Crystal & Space group & Theory & Volume [Å³ per atom] & experiment \\
\hline
Ca2Ni4ZnGa3 & P-4m2 & DFT (r2SCAN) & 16.4 & - \\
Hf$_{2}$VTe$_{6}$ & C2/m, #12 & r2SCAN+rVV10 & 29.9 & - \\
TlUTiTe$_{5}$ & Pmma, #51 & r2SCAN+rVV10 & 31.7 & - \\
Zr$_{4}$Cu$_{3}$Au & Pmm2, #25 & DFT (r2SCAN) & 18.2 & - \\
MgGeO$_{3}$ (magnesium metagermanate) & P2$_{1}$/m, #11 & r2SCAN+rVV10 & 11.9 & MgGeO3 (C2/c): volume 10.88 Å³/atom (293 K, diffraction) \\
CsK$_{2}$IrO$_{2}$ & Pnnm, #58 & r2SCAN+rVV10 & 23.8 & - \\
Ga2Se2S & Imm2 & r2SCAN+rVV10 & 23.7 & - \\
CaAg$_{4}$In$_{2}$ & R-3m, #166 & DFT (r2SCAN) & 21.9 & - \\
Ba6RhAg2As & P21/c & DFT (r2SCAN) & 41.6 & - \\
BaAu$_{2}$Si & Pm, #6 & DFT (r2SCAN) & 27.8 & - \\
MgH$_{2}$Cl$_{2}$ & C2/m, #12 & r2SCAN+rVV10 & 18.7 & - \\
NiCu$_{2}$Zn & C2/m, #12 & DFT (r2SCAN) & 11.6 & NiCu2Zn (P4/mmm): volume 12.01 Å³/atom (diffraction) \\